First-principles data

[PBE+D3(BJ)] GaBNAs (P-6m2), +2% uniaxial strain along [11-20], other dimensions held: calculated electronic band gap = 0.62 eV
[LAK] Hf3Ta3C4 (P-3m1), at 5 GPa: density of states within about 0.2 eV of the Fermi energy = 0.493 states/eV per atom
[DFT (PBEsol)] Au2AgSn (P-6m2), -0.8% biaxial strain in the (0001) plane: V/N = 21.2 Å³/atom
[SevenNet-0 (machine-learned potential)] TaW3Mo3 (Cm): bulk modulus B = 265 GPa
[revPBE] Ti4VCN4 (Immm, #71), +1.6% biaxial strain parallel to (001), zero out-of-plane strain: density of states within about 0.2 eV of the Fermi energy = 0.505 states/eV per atom
[r2SCAN meta-GGA] La4O3S3 (P2/m), at 6 GPa: calculated electronic band gap = 1.40 eV
[DFT (PBE)] ilmenite nickel titanium oxide (R-3, #148): unit cell dimension a = 5.066 Å, lattice constant c = 13.82 Å, crystallographic density Dx = 5.013 g cm⁻³, average nearest-neighbor distance = 1.918 Å, d_min(Ni–first shell) = 2.053 Å, distance from nickel to the furthest atom in its first coordination sphere = 2.096 Å [lab value: a = 5.031, c = 13.788 Å (ilmenite, 298 K), density 5 g/cm³ (hexagonal, 298 K)]
[MACE-MPA-0 (machine-learned potential)] AlB3N2As2 (R3m, #160): formation energy from the elements = -0.23 eV per atom
[DFT (PBE)] L21 Ni2MnGa, biaxial ε∥ = +4.5%, (111) plane: calculated electronic band gap = 0.00 eV [lab value: unstrained Ni2MnGa (phase not stated): band gap 0 eV (metallic, no gap)]
[revPBE] InAlN2 (P3m1, #156): calculated smallest direct gap = 0.709 eV [lab value: Al0.5In0.5N (alloy, wurtzite, P63mc): optical gap 2.56 eV (film, sputtered on sapphire, degenerate n-type 10^20-10^21 cm-3, Burstein-Moss shifted)]
[DFT (PBEsol)] SiCO4 (P2, #3), biaxial ε∥ = +3%, (001) plane: strain energy = 10.45 meV/atom, average of the two in-plane principal stresses (tension taken as positive) = 5.709 GPa
[DFT (PBEsol)] KLiSnN2 (P-4m2, #115), +1% biaxial strain parallel to (100), zero out-of-plane strain: CBM effective mass = 0.19 mₑ
[DFT (PBE)] HfSiO4 (hafnium orthosilicate) (Cmmm, #65), biaxial ε∥ = -1.2%, (100) plane: unit cell dimension a = 6.413 Å, cell length b = 6.484 Å, lattice constant c = 2.936 Å, crystallographic density Dx = 7.361 g cm⁻³, average nearest-neighbor distance = 1.857 Å, d_min(Si–first shell) = 1.788 Å [lab value: unstrained HfSiO4 (zircon type (hafnon), I41/amd): density 6.97 g/cm³ (synthetic)]
[DFT (PBEsol)] NaZn2Ge2 (I4/mmm, #139), uniaxial [001] strain of +1%: unit cell dimension a = 4.163 Å, lattice constant c = 10.82 Å, crystallographic density Dx = 5.295 g cm⁻³, average nearest-neighbor distance = 2.647 Å, d_min(Na–first shell) = 3.193 Å, distance from sodium to the furthest atom in its first coordination sphere = 3.413 Å
[WC] GaAl2AsSb2 (Cm, #8): hole conductivity effective mass (directional harmonic mean) = 0.141 mₑ
[DFT (PBE)] YF3 (yttrium trifluoride) (Pm-3m, #221): V/N = 20.8 Å³/atom [lab value: YF3 (Pnma): volume 11.96 Å³/atom (diffraction)]
[PET-OMat-S (machine-learned potential)] PtTe (R-3m, #166): V/N = 23.9 Å³/atom [lab value: volume 22.65 Å³/atom (diffraction)]
[MACE-MPA-0 (machine-learned potential)] HfSn2GeO8 (Pmmm, #47), biaxial ε∥ = -0.8%, (100) plane: strain energy = 1.461 meV/atom, average of the two in-plane principal stresses (tension taken as positive) = -2.475 GPa
[DFT (PBEsol)] SnSbF (P-6m2, #187): calculated electronic band gap = 0.00 eV
[DFT-LDA] Ba2TiNbS6 (P-3m1, #164): unit cell dimension a = 6.669 Å, lattice constant c = 5.634 Å, crystallographic density Dx = 4.650 g cm⁻³, average nearest-neighbor distance = 2.602 Å
[DFT (PBEsol)] CoNi (P4/nmm, #129): V/N = 10.4 Å³/atom
[DFT (PBE)] Sr2PbO3 (Immm): density of states within about 0.2 eV of the Fermi energy = 0.152 states/eV per atom
[DFT (PBE)] Ga4SeS5, sheet (remark: doubtful): average nearest-neighbor distance = 2.275 Å, thickness between the outermost atoms = 7.545 Å, cell length b = 15.53 Å, Ga-site bond distance averaged over the first neighbor shell = 2.697 Å
[PBE+D3(BJ)] WSSe (Cm, #8), +1.6% biaxial strain parallel to (100), zero out-of-plane strain: CBM effective mass = 0.49 mₑ